With HSE06+D3, we obtain for Br1 Cl1 (Cmcm) (biaxial ε∥ = +1%, (100) plane) (remark: without LO-TO splitting) a highest-frequency Γ mode without LO–TO splitting of 298 cm⁻¹.
Calculations on As5 Ga6 P1 (C222) with PET-OMAD-S (machine-learned potential) yield a bulk elastic modulus of 66 GPa.
With DFT-HSE06, we obtain for Pd1 Ti2 Zn1 (I4/mmm) (remark: without LO-TO splitting) a highest-frequency Γ mode without LO–TO splitting of 280 cm⁻¹.
With MS0, we obtain for C2 Ga1 Ge1 W4 (P-6m2) (cell parameters taken from V4GaGeC2) a DOS near EF (about ±0.2 eV) of 0.453 states/eV per atom.
With PET-OMat-S (machine-learned potential), we obtain for Al1 In2 N4 Sc1 (R-3m) (remark: without LO-TO splitting) a highest-frequency Γ mode without LO–TO splitting of 621 cm⁻¹.
Calculations on Cd1 Pb4 Te5 (I4/m) with DFT-r2SCAN yield a calculated energy gap of 0.3 eV.
With DFT-PBEsol, we obtain for La1 P1 Rh2 Si2 (I4/mmm) a volume per atom of 19 Å3/atom.
With SCAN+rVV10, we obtain for Ga1 H6 Y1 (R-3m) (biaxial ε∥ = -1%, (0001) plane) a DOS near EF (about ±0.2 eV) of 0.074 states/eV per atom, an elastic strain energy of 1.314 meV per atom and a half-trace of the in-plane stress tensor (compression negative) of -1.964 GPa.
With DFT-HSE06, we obtain for layered perovskite Rb2MnF4 a density of 3.964 g/cm³, a mean nearest-neighbour (NN) spacing of 2.317 Å, a lattice parameter a of 4.259 Å, a c-axis lattice parameter of 13.94 Å and a mean first-shell distance ⟨R⟩ for the F site of 2.124 Å. Experiment gives it a density of 3.95 g/cm³ (K2NiF4 type, 293 K, pycnometry) and a = 4.215, c = 13.77 Å (tetragonal K2NiF4 type).
With DFT-r2SCAN, we obtain for BaTl2Te4 (P4/nbm) (remark: without LO-TO splitting) a highest-frequency Γ mode without LO–TO splitting of 153 cm⁻¹.
Calculations on Mg2LaYPd2Si4 (C222) with LAK (remark: doubtful: it includes the strain energy of another functional's geometry) yield a mixing energy relative to MgLaPdSi2 and MgYPdSi2 in the I-4m2 structure of 10.61 meV per atom.
With DFT-r2SCAN, we obtain for Bi1 N1 Y2 (P4/nmm) (biaxial ε∥ = +1%, (110) plane) (remark: without LO-TO splitting) a highest-frequency Γ mode without LO–TO splitting of 498 cm⁻¹.
Calculations on Hf2SnSTe3Se2 (P1) with r²SCAN+D3(BJ) yield a volume per atom of 29 Å3/atom.
With DFT-r2SCAN, we obtain for Co6 Ge1 Si2 Zn3 (Cmmm) (biaxially strained by +2% in the (001) plane, cell otherwise fixed) (remark: without LO-TO splitting) a highest-frequency Γ mode without LO–TO splitting of 349 cm⁻¹.
With DFT-PBEsol, we obtain for Ga1 N1 Ti2 (R-3m) (shear strain of +0.75% between the [1-100] and [0001] directions) (remark: without LO-TO splitting) a highest-frequency Γ mode without LO–TO splitting of 616 cm⁻¹.
Calculations on Cd3 Mg3 S5 Se1 (P3m1) with MS2 yield a calculated energy gap of 2.1 eV.
Calculations on wurtzite AlAs (P63mc) (-1.2% uniaxial strain along [0001]) with GFN1-xTB (tight binding) yield an elastic strain energy of 1.147 meV per atom and a uniaxial stress (tension positive) of -1.414 GPa.
Calculations on Pt1 S1 Se3 Zr1 (P3m1) with HISS+SOC yield a calculated direct gap Eg,dir of 1.532 eV.
Calculations on elpasolite Cs2KCuF6 (biaxially strained by -2.4% in the (111) plane, cell otherwise fixed) with MACE-MPA-0 (machine-learned potential) yield an elastic strain energy of 4.850 meV per atom and a half-trace of the in-plane stress tensor (compression negative) of -1.842 GPa.
With DFT-r2SCAN, we obtain for Cs4Cu4Te3Se (Cm) a shortest bond length from Se to its first coordination sphere of 2.270 Å and a maximum first-shell bond length around selenium of 2.270 Å.
With DFT-HSE06, we obtain for Sr2CdSb2 (Cmc21) a lattice parameter a of 4.769 Å, a unit cell dimension b of 17.94 Å, a c-axis lattice parameter of 7.967 Å, a density of 5.176 g/cm³, a mean nearest-neighbour (NN) spacing of 3.068 Å and a shortest bond length from Sb to its first coordination sphere of 2.871 Å.
With rVV10, we obtain for S1 Te1 V1 (P-6m2) a lowest zone-center optical phonon frequency (negative if imaginary) of 28.09 cm⁻¹.
With MACE-MPA-0 (machine-learned potential), we obtain for C4 Nb1 Ti4 (I4/m) a volume per atom of 11 Å3/atom.
Calculations on Cd3SeTe2 (P3m1) with PET-OMat-S (machine-learned potential) yield a formation energy per atom of -0.5 eV atom⁻¹.
With DFT (LDA), we obtain for P1 Pt1 Sr2 (Amm2) a calculated energy gap of 0.0 eV.
With DFT-HSE06, we obtain for Mg1 Na1 P1 (R-3m) (cell parameters taken from NaMgAs) a calculated direct gap Eg,dir of 2.063 eV.
With GFN1-xTB (tight binding), we obtain for α-Ti (P63/mmc) (biaxial ε∥ = +1.2%, (10-10) plane) a volume per atom of 18 Å3/atom. Experiment gives unstrained Ti (P63/mmc) a volume of 17.64 Å³/atom (diffraction).
With DFT-PBEsol, we obtain for Si2 Zr1 (I4/mmm) a volume per atom of 16 Å3/atom. In experiments on Si2 Zr1 (Cmcm), the volume is 16.71 Å³/atom (diffraction).
With DFT-HSE06, we obtain for Heusler ScPd2Sn (under uniaxial strain of +2% in the [001] direction) a DOS near EF (about ±0.2 eV) of 0.362 states/eV per atom and a Fermi-surface average of vF of 6.518 10⁵ m/s.
Calculations on In1 Ir1 Rh1 Ti1 (I-4m2) with DFT-PBEsol yield a volume per atom of 15 Å3/atom.
Calculations on ZrAlN2 (I41/amd) (on the lattice of NbAlN2) with SG4 yield a DOS near EF (about ±0.2 eV) of 0.202 states/eV per atom.
Calculations on Al1 Ca1 Hf1 Pt2 (I-4m2) with mBEEF yield a volume per atom of 20 Å3/atom.